With PBEsol, we obtain for tetragonal ZnCd4S5 (I-4m2, No. 119) (biaxially strained by -2.4% in the (001) plane) an average volume per atom of 23.2 Å³ per atom.
With PBEsol, we obtain for Sc3AsOS2 (C2/m) an average volume per atom of 18.6 Å³ per atom.
With MS-PBEl, we obtain for SrCa3Cu4 (P3m1) an average volume per atom of 28.3 Å³ per atom.
With r2SCAN, we obtain for half-Heusler PtTiGe (biaxially strained by +2.4% in the (110) plane) an average volume per atom of 18.0 Å³ per atom.
With HSE06+D3, we obtain for monoclinic Zr3HfSe12 (Cm, No. 8) (uniaxially strained by -3% along [010]) an average volume per atom of 23.7 Å³ per atom.
With EAM (force field), we obtain for rhombohedral CuCo3Mo3 (R3m, No. 160) an average volume per atom of 13.9 Å³ per atom.
With EAM (force field), we obtain for 4H-Ag (P63/mmc, No. 194) (uniaxially strained by -2% along [0001]) an average volume per atom of 17.0 Å³ per atom. Measurements on unstrained Ag (P63/mmc) find a volume of 18.04 Å³/atom (diffraction).
Calculations on trigonal Mg5HgSe4Te2 (P3m1, No. 156) with TM yield an average volume per atom of 28.7 Å³ per atom.